First-principles data

compound	symmetry	case	method	remark	result	experiment
MnBi2Te4	-	atomically thin sheet	rSCAN	-	largest atomic spin magnetic moment 4.331 μB	-
ScNbRuFe	P4mm	-	r²SCAN	doubtful	largest atomic spin magnetic moment 1.106 μB	-
CeCuZnP2	P3m1, trigonal	-	r²SCAN	-	largest atomic spin magnetic moment 0.757 μB	-
Fe2NiB3	Cmcm, orthorhombic	-	r²SCAN	-	largest atomic spin magnetic moment 1.388 μB	-
Mn2Ni2SeSTe2	P3m1, trigonal	1/1 SL	HSE03	doubtful	largest atomic spin magnetic moment 4.313 μB	-
cobalt(II) chloride	-	atomically thin sheet	PBEsol	-	largest atomic spin magnetic moment 2.443 μB	-
NiClBr	-	atomically thin sheet	LDA	-	largest atomic spin magnetic moment 1.335 μB	-
cobalt dioxide	-	atomically thin sheet, bilayer, 0° twist, O atop O	LDA+U	-	largest atomic spin magnetic moment 1.077 μB	-
Fe4NiPtB6	Amm2, orthorhombic	1/1 SL	PBEsol	-	largest atomic spin magnetic moment 0.851 μB	-
BaSrMnWO6	F-43m, cubic	1/1 SL	RPBE	-	largest atomic spin magnetic moment 3.937 μB	-
CsVI3	P63/mmc, hexagonal	-	PBEsol0	-	largest atomic spin magnetic moment 2.676 μB	ordered moment 1.64 μB (for V, extrapolated to 0 K, by neutron scattering)
VCrS4	I-4, tetragonal	1/1 SL	PBE	-	largest atomic spin magnetic moment 2.218 μB	-
CrFeCN	P3m1, trigonal	1/1 SL	PBE	doubtful	largest atomic spin magnetic moment 1.299 μB	-
CrPCl	-	atomically thin sheet	r²SCAN+rVV10	-	largest atomic spin magnetic moment 2.721 μB	-
CoBr2	-	sheet, two layers, parallel, Br over Br	rev-vdW-DF2	-	largest atomic spin magnetic moment 2.423 μB; bilayer binding energy 0.162 J/m2	-
VNbO4	I-4m2, tetragonal	-	PBE+U	-	largest atomic spin magnetic moment 1.847 μB	-
SbAsFeGaO6	R3, rhombohedral	1/1 SL	LDA	not the ground state	largest atomic spin magnetic moment 4.053 μB	-
V6NiSi	Pm-3, cubic	1/1 SL	PBE	-	largest atomic spin magnetic moment 0.229 μB	-
cobalt iodide	-	atomically thin sheet, bilayer, 180° twist, I above subsurface I	r²SCAN	-	largest atomic spin magnetic moment 2.364 μB	-
VPO3	-	atomically thin sheet, 2L, θ = 180°, O atop O	PBE+D3(BJ)	doubtful: the run may have ended in a false, metastable or unconverged electronic or spin state	largest atomic spin magnetic moment 2.257 μB	-
Cs2V2I3Br3	P-3m1, trigonal	2/2 SL	r²SCAN	not the ground state	largest atomic spin magnetic moment 2.674 μB	-
nickel(II) bromide	-	atomically thin sheet, bilayer, 180° twist, Br above subsurface Br	rSCAN	-	largest atomic spin magnetic moment 1.534 μB	-
vanadium disulfide	-	atomically thin sheet	rSCAN	-	largest atomic spin magnetic moment 0.972 μB	-
VTeSe	-	atomically thin sheet	vdW-DF	-	largest atomic spin magnetic moment 0.984 μB	-
BaEuCoAgAs2	Pmm2, orthorhombic	1/1 SL	PBEsol	-	largest atomic spin magnetic moment 6.544 μB	-
CoRuO3	R3c	-	PBE	not the ground state; doubtful	largest atomic spin magnetic moment 2.149 μB	-
GdScO3	P3m1	3 + 3 superlattice	B3LYP+D3(BJ)-ATM	-	largest atomic spin magnetic moment 6.818 μB	-
CuGeO2	P3m1, trigonal	-	LDA	-	largest atomic spin magnetic moment 0.001 μB	-
HfVO4	I-4m2, tetragonal	-	PBE+U	-	largest atomic spin magnetic moment 1.157 μB	-
Pb2MnSe2Te	P3m1, trigonal	-	HSE06	-	largest atomic spin magnetic moment 4.475 μB	-
ZnMnSeS	P3m1	2 + 2 superlattice	HSE06	-	largest atomic spin magnetic moment 4.517 μB	-
Fe2Ni2Co	P4/m, tetragonal	1/1 SL	revTPSS	-	largest atomic spin magnetic moment 2.632 μB	-